crystal & symmetry & case & functional & remark & result & measured \\
\hline
WGeSi & I4mm & - & DFT (LDA) & - & formation energy -0.21 eV/atom & - \\
GeSb2Se4 & - & sheet & revPBE & doubtful: the gap is so narrow that the bands may be crossed or inverted & calculated band gap 0.12 eV & - \\
beta-FeB & Pnma & - & DFT-PBE & - & density of states within about 0.2 eV of the Fermi level 0.799 states/eV per atom; spin polarisation near the Fermi level -71.49 %; largest spin moment on one atom 1.238 μB & ordered moment 1.1 μB (for Fe, 4 K, magnetisation) \\
VTa$_2$NbO$_8$ & Cmmm & -1% biaxial strain in the (010) plane & rSCAN & - & density of states within about 0.4 eV of the Fermi level 0.349 states/eV per atom; spin polarisation near the Fermi level 41.95 %; largest spin moment on one atom 2.179 μB & - \\
Pb$_2$ZrHfO$_6$ & P4/mmm & on the lattice of Pb2ZrTiO6 & DFT-PBE & - & mean distance to the nearest neighbour 2.202 Å; mean distance from the Hf site to its 6 nearest neighbours 2.034 Å & - \\
GeO & - & two-dimensional crystal & DFT-r2SCAN & - & electron affinity 2.53 eV & - \\
RbLaS2 (rubidium lanthanum sulfide) & No. 166 & [0001] axis strained uniaxially by -1.6% & PBE+D3(BJ) & - & volume 29.9 Å³/atom & unstrained RbLaS2 (R-3m): volume 30.54 Å³/atom (293 K, diffraction) \\
Mn2STe & Pm & -0.75% uniaxial strain along [100] & DFT-PBE & - & magnetic moment 0.00 μB/atom & - \\
TiV$_3$O$_8$ & Cm & -2.4% biaxial strain in the (001) plane & PET-OMat-S (machine-learned potential) & - & volume 11.9 Å³/atom & - \\
Ru$_5$Ni & P$\bar{3}$m1 & - & DFT-r2SCAN & - & density of states within about 0.4 eV of the Fermi level 0.934 states/eV per atom & - \\
cubic perovskite SrCoO$_3$ & Pm$\bar{3}$m & -1% biaxial strain in the (001) plane & DFT-PBEsol & - & density of states within about 0.2 eV of the Fermi level 0.661 states/eV per atom; spin polarisation near the Fermi level -75.32 %; largest spin moment on one atom 1.828 μB; energy relative to the unstrained cell 1.358 meV/atom; mean in-plane stress, positive in tension -2.104 GPa & SrCoO3 (cubic perovskite, Pm-3m): ordered moment 2.5 μB (single crystal, for Co, high-pressure synthesis) \\
K$_3$ClI$_2$ & P$\bar{3}$m1 & +1.2% biaxial strain in the (11-20) plane & MACE-MPA-0 (machine-learned potential) & - & energy relative to the unstrained cell 0.808 meV/atom; mean in-plane stress, positive in tension 0.259 GPa & - \\
Sc$_3$AlO$_6$ & R3 & - & SevenNet-0 (machine-learned potential) & - & volume 11.1 Å³/atom & - \\
Re & P63/mmc & +3% uniaxial strain along [0001] & DFT-PBE & - & mean transverse strain -0.678 % & - \\
CuIn4AuSn4 & C2 & +1.5% biaxial strain in the (001) plane, other dimensions held & DFT-PBEsol & doubtful: the k-mesh, or the interpolation on it, may be too coarse & density of states within about 0.2 eV of the Fermi level 0.397 states/eV per atom & - \\
Cu2MnGaTe4 (copper manganese gallium telluride) & No. 82 & (001) plane strained biaxially by -0.8% & DFT-PBEsol & - & strain normal to the (001) plane 1.129 % & - \\